Simulation summary

Compound; Symmetry; System; Method; Remark; Result; observed
Pb5S4Se; C2/m; (100) surface, 6.2 Å film; HSE06@PBE; -; electron affinity 3.8 eV; -
ilmenite-type LiNbO3; R-3; -; HSE06@PBE; -; theoretical band gap 5.9 eV; LiNbO3 (R3c): optical gap = 3.9 eV (single crystal, 298 K, approximate, absorption edge near 320 nm, undoped, unreduced)
rhombohedral Mo3Ru3Co; R3m, no. 160; -; PBEsol; -; theoretical band gap 0.0 eV; -
monoclinic NbWS2Se2; Cm, no. 8; -; PBE+D3(BJ); -; density of states within about 0.2 eV of the Fermi level 0.493 states/eV per atom; -
rhombohedral ordered AlP0.6As0.4(11-20); R3m, no. 160; 3.9 Å thick film; PBE; -; theoretical smallest direct gap 2.218 eV; -
trigonal SnTiS4; P-3m1, no. 164; vanadium substituting for titanium, 1 in every 4 substituted; r2SCAN+rVV10; doubtful; net spin moment of the cell 1 μB; -
cubic ordered K0.75Na0.25; Fm-3m, no. 225; -; PW91; doubtful: it includes the strain energy of another functional's geometry; energy of mixing from Na and K in the Im-3m structure 14.97 meV/atom; -
orthorhombic SrCu2O3(100); Cmmm, no. 65; 4.0 Å thick film; PBE; -; "mean distance to the nearest neighbour 1.959 Å; distance between the film's outermost nuclei 2.296 Å; shortest distance between two atoms 1.850 Å"; -
monoclinic Ga4AlAs4Sb; Cm, no. 8; -; PBE+D3(BJ); doubtful: it includes the strain energy of another functional's geometry; formation energy -0.3 eV per atom; -
orthorhombic Sb2Se3; Pnma, no. 62; nanosheet, 1-layer; HSE06@PBE; -; theoretical band gap 1.3 eV; bulk Sb2Se3 (Pnma): band gap = 1.2 eV (300 K)
orthorhombic HfSn3O8; Pmmm, no. 47; iron substituting for tin (site 2 of 3), 1 in every 6 substituted; r2SCAN+rVV10; doubtful: it includes the strain energy of another functional's geometry; substitution energy 2.8 eV; -
W3Ge2Si4; -; (100)-cut slab, ~12 Å thick ({112} of the parent tetragonal lattice), outermost Si replaced by Pt; revPBE; -; density of states within about 0.2 eV of the Fermi level 0.555 states/eV per atom; -
tetragonal SnO2; P42/nmc, no. 137; -; HSEsol; -; theoretical band gap 2.1 eV; SnO2 (P42/mnm): band gap = 3.5 eV (n-type electrode)
orthorhombic Mg4GeSiO8; Ima2, no. 46; silver substituting for magnesium (site 1 of 4), 1 in every 8 substituted; HSE03; doubtful: a missing or small moment may come from starting with too little spin, or none; "theoretical widest gap near the Fermi level 2.926 eV; theoretical gap between filled and empty levels 0.000 eV; net spin moment of the cell 0.000 μB; largest spin moment on one atom 0.000 μB"; -
rhombohedral YSc4N5; R-3m, no. 166; -; PBEsol; -; "lattice constant a 3.214 Å; lattice constant c 39.38 Å"; -
tetragonal WSi2(001); -; 7.8 Å thick film; LDA; -; work function 4.7 eV; WSi2 (I4/mmm): work function = 4.7 eV (approximate mid-value of reported values)
PbBr2; P-3m1; sheet, 2 layers; PBE0@PBE; -; theoretical band gap 4.2 eV; bulk PbBr2 (Pnma): band gap = 4.1 eV (8 K, two-photon excitation spectroscopy)
trigonal ordered Sn0.25Si0.75(11-20); P3m1, no. 156; film thickness: 6.0 Å, termination: H; HSEsol; -; electron affinity 2.8 eV; -
Lu2Si2O7; C2/m; (110) surface, 5.3 Å film; HSE06@PBE; -; theoretical smallest direct gap 5.370 eV; bulk Lu2Si2O7 (C2/m): optical gap = 7.15 eV (10 K, exciton peak in synchrotron VUV luminescence excitation)
ZnTiO3; C2/m; -; PBE; -; formation energy -2.3 eV per atom; ZnTiO3 (R-3): formation enthalpy = -309.1 kcal/mol (298 K)
monoclinic Mg2CdZnO4(010); Cm, no. 8; 5.1 Å thick film; WC; doubtful: it includes the strain energy of another functional's geometry; surface energy 1.3 J/m²; -
tetragonal ordered Mg0.5Cd0.5Se(110); I-42d, no. 122; 6.4 Å thick film; PBE0@PBE; -; electron affinity 3.2 eV; -
sulfohalite (Na6S2O8FCl); -; lead substituting for sodium, 1 in every 12 substituted; PBEsol; doubtful; "net spin moment of the cell 1 μB; largest spin moment on one atom 0.139 μB"; -
hexagonal NbMoS4; P-6m2, no. 187; scandium substituting for niobium, 1 in every 4 substituted; PET-OMat-S (machine-learned potential); doubtful: it includes the strain energy of another functional's geometry; substitution energy -0.2 eV; -
fcc Au; -; -; PBE; -; "density of states within about 0.4 eV of the Fermi level 0.318 states/eV per atom; shear modulus (Hill average) 20.46 GPa; Young's modulus (Hill average) 58.64 GPa; elastic constant C11 161.2 GPa; elastic constant C12 137.2 GPa; elastic constant C44 29.22 GPa"; shear modulus = 27.5 GPa, Young's modulus = 78 GPa (293 K), C11 = 190 GPa (fcc, 298 K), C12 = 163.8 GPa (fcc, single crystal, 298 K, adiabatic), C44 = 42 GPa (cubic, single crystal, 296.5 K)
rhombohedral ZnSiN2; R3m, no. 160; -; PBE+D3(BJ); -; theoretical band gap 0.6 eV; -
Sr2Pb2ZrSnTi2O12; I4mm; -; PBEsol; doubtful; mean electron effective mass 0.72 electron masses; -
NaLiTaNbS6; R3; -; PBE; doubtful; "mean electronic relative permittivity 12.73; long-wavelength refractive index (mean over directions) 3.567"; -
monoclinic Al12P9Sb2As; Cm, no. 8; neutral phosphorus monovacancy (site 4 of 6), supercell size: 24 atoms; LDA; -; theoretical gap between filled and empty levels 0.000 eV; -
orthorhombic SnGe5; Imm2, no. 44; arsenic substituting for germanium (next to 2 Ge and 2 Sn), +1.6% (100) biaxial strain ({110} of the parent cubic lattice), 20% As-doped; PBEsol; -; density of states within about 0.4 eV of the Fermi level 0.392 states/eV per atom; -
Janus PtSSe; P3m1; sheet, 1 layer; rev-vdW-DF2; doubtful: it includes the strain energy of another functional's geometry; formation energy -0.3 eV per atom; -
Al2PAs; R3m; (11-20) surface, 17.7 Å film; r2SCAN; doubtful: it includes the strain energy of another functional's geometry; surface energy 0.9 J/m²; -